With optB88-vdW, we obtain for the NbTaAsP(100) surface [Imm2] (thickness t = 6.7 Å) a density of states within about 0.2 eV of the Fermi level of 0.493 states/eV per atom.
Calculations on SnHf₃C₄ [P-43m] with PET-OMat-S (machine-learned potential) yield an energy of formation of 0.0 eV/atom.
Calculations on the Sc_Nb defect (site 1 of 3) in NbTaC [P3m1] (16.7% Sc doping) with r²SCAN yield a density of states within about 0.4 eV of the Fermi level of 0.399 states/eV per atom.
With r²SCAN+D4, we obtain for the neutral V_Ga defect (next to 4 Sb) in Ga₂In₂AsSb₃ [P1] (32-atom supercell) (remark: doubtful) a net spin moment of the cell of 0.500 μB and a largest spin moment on one atom of 0.157 μB.
Calculations on a (010)-oriented film of Al₃Cu₂ (slab thickness ca. 9 Å, Miller indices {331} in the underlying cubic lattice, Sn substitution at the outermost Al positions) with RPBE yield a density of states within about 0.2 eV of the Fermi level of 0.362 states/eV per atom.
With GGA-PBEsol, we obtain for the zirconium mononitride(10-10) surface [P6₃/mmc] (thickness t = 11.0 Å) a surface energy of 2.4 J/m2.
In the lab, InSb (F-43m) shows a volume of 33.85 Å³/atom (diffraction). Calculations on indium(III) antimonide [Pa-3] with GGA-PBEsol yield a volume of 31 Å³/atom.
Calculations on the Ga₃Ta₂(100) surface [P4/m] (thickness t = 15.8 Å) with GGA-PBEsol yield a mean distance to the nearest neighbour of 2.649 Å, a distance between the film's outermost nuclei of 14.39 Å and a shortest distance between two atoms of 2.587 Å.
Calculations on a neutral Te vacancy in Zn4SSe2Te [P3m1] (32-atom cell, from the pure elements) with PET-MAD-S 1.6+D3(BJ) (machine-learned potential) yield a defect formation energy of 2.9 eV.
Calculations on the orthorhombic zinc germanium nitride(100) surface (thickness t = 8.3 Å) with HSE06@PBE yield an ionization energy of 6.4 eV.
Calculations on the PdSbTe(001) surface [P2₁3] (thickness t = 10.0 Å) with r²SCAN (remark: doubtful: it includes the strain energy of another functional's geometry) yield a surface energy of 0.4 J/m2.
Calculations on MgCdZn2Sn2O8 [C2/m] with DFT-LDA yield a volume of 12 Å³/atom.